{"compound": "NiCu", "space_group": "Pm-3m, cubic", "system": "at 12 gigapascals", "method": "PW91", "magnetic moment [μB/atom]": 0.00}
{"compound": "VTe2", "system": "two-dimensional crystal, +1% in-plane biaxial strain", "method": "HSE", "remark": "doubtful", "magnetic moment [μB/atom]": 0.48}
{"compound": "Hf3V2Se8Te2", "space_group": "P3m1, trigonal", "method": "PBE+D3(BJ)", "magnetic moment [μB/atom]": 0.15}
{"compound": "KCrSe2", "space_group": "R-3m, rhombohedral", "method": "PW91", "magnetic moment [μB/atom]": 0.75, "experiment": "saturation moment per atom = 0.6825 μB (in a saturating field, 2 K, vibrating-sample magnetometry)"}
{"compound": "V3MoO6", "space_group": "R3, rhombohedral", "system": "+2.4% isotropic strain within the (0001) plane", "method": "GGA-PBEsol", "remark": "doubtful: it relaxed to a cell whose proportions differ from the given one's by over 8%", "magnetic moment [μB/atom]": 0.31}
{"compound": "HfNb2CrC4", "space_group": "R3m, rhombohedral", "method": "LDA", "magnetic moment [μB/atom]": 0.20}
{"compound": "MnFeC2O6", "space_group": "R-3", "method": "GGA-PBE", "magnetic moment [μB/atom]": 0.90}
{"compound": "Cd2AsVO6", "space_group": "Cmc21, orthorhombic", "method": "r²SCAN", "magnetic moment [μB/atom]": 0.00}
{"compound": "Mn2SeTe", "space_group": "P-6m2, hexagonal", "system": "-0.5% isotropic strain within the (11-20) plane", "method": "BLYP", "magnetic moment [μB/atom]": 0.00}
{"compound": "Fe2PtNi", "space_group": "Pmm2", "system": "-1.5% biaxial strain in the (010) plane, other dimensions held", "method": "r²SCAN", "magnetic moment [μB/atom]": 1.70}
{"compound": "AuMnP", "space_group": "P-62m, hexagonal", "method": "GGA-PBE", "magnetic moment [μB/atom]": 1.19}
{"compound": "NiMnO3", "space_group": "R3", "method": "PBEsol+U", "magnetic moment [μB/atom]": 0.40, "experiment": "NiMnO3 (R-3): saturation moment per atom = 0.152 μB (0 K)"}
{"compound": "Fe2AsBr", "space_group": "P-6m2", "method": "r²SCAN", "magnetic moment [μB/atom]": 1.45}
{"compound": "MnCl3", "system": "sheet", "method": "LDA+U", "magnetic moment [μB/atom]": 0.25}
{"compound": "GdRh3B", "space_group": "Pm-3m", "system": "-2.4% uniaxial strain along [001]", "method": "GGA-PBE", "magnetic moment [μB/atom]": 1.37, "experiment": "unstrained GdRh3B (cubic perovskite, Pm-3m): saturation moment per atom = 1.374 μB (ceramic, 2 K, isothermal magnetisation)"}
{"compound": "CuFeF3", "space_group": "P21/c, monoclinic", "method": "r²SCAN", "magnetic moment [μB/atom]": 0.00}
{"compound": "Bi2RuFeO6", "space_group": "R3, rhombohedral", "system": "uniaxially strained by -1.6% along [0001]", "method": "GGA-PBE", "remark": "doubtful", "magnetic moment [μB/atom]": 0.39}
{"compound": "Ni3Zn", "space_group": "Pm-3m", "system": "on the lattice of Ni3Si", "method": "optB88-vdW", "magnetic moment [μB/atom]": 0.30}
{"compound": "LaFe3Si2", "space_group": "P6/mmm, hexagonal", "system": "ferromagnetic configuration", "method": "GGA-PBE", "magnetic moment [μB/atom]": 0.58}
{"compound": "MoVS3Se", "space_group": "P3m1, trigonal", "method": "vdW-DF2", "magnetic moment [μB/atom]": 0.14}
{"compound": "Mn6PtNi", "space_group": "P4/mmm, tetragonal", "method": "GGA-PBE", "magnetic moment [μB/atom]": 0.30}
{"compound": "CdCl2-type NiCl2", "space_group": "R-3m, rhombohedral", "system": "(0001) biaxial strain, ε_∥ = +2%, ε_⊥ = 0", "method": "TASK", "magnetic moment [μB/atom]": 0.67}
{"compound": "VSe", "space_group": "R-3m", "method": "GGA-PBE", "magnetic moment [μB/atom]": 0.00}
{"compound": "Fe6GeAs", "space_group": "R-3m, rhombohedral", "method": "GGA-PBEsol", "magnetic moment [μB/atom]": 1.23}
{"compound": "Co3Pd3In2Sn2", "space_group": "Pmm2, orthorhombic", "method": "PBE+rVV10L", "magnetic moment [μB/atom]": 0.25}
{"compound": "MnPS3", "space_group": "C2/m, monoclinic", "method": "optB88-vdW", "magnetic moment [μB/atom]": 0.00}
{"compound": "Cr2S3", "space_group": "R-3, rhombohedral", "method": "LDA", "magnetic moment [μB/atom]": 0.00}
{"compound": "LaVSe4", "space_group": "P2/m, monoclinic", "method": "HSE", "magnetic moment [μB/atom]": 0.33}
{"compound": "Sr2TiMnO6", "space_group": "P4/mmm, tetragonal", "method": "TPSS", "magnetic moment [μB/atom]": 0.30}
{"compound": "RuCoGeSi", "space_group": "P4mm, tetragonal", "system": "fixed RuIrGeSi cell", "method": "GGA-PBEsol", "magnetic moment [μB/atom]": 0.15}
{"compound": "Zn3CrAlO6", "space_group": "R3m, rhombohedral", "method": "PBE+U", "magnetic moment [μB/atom]": 0.27}
{"compound": "CrBr3", "system": "sheet, +0.5% biaxial strain in its plane", "method": "r²SCAN+rVV10", "magnetic moment [μB/atom]": 0.75}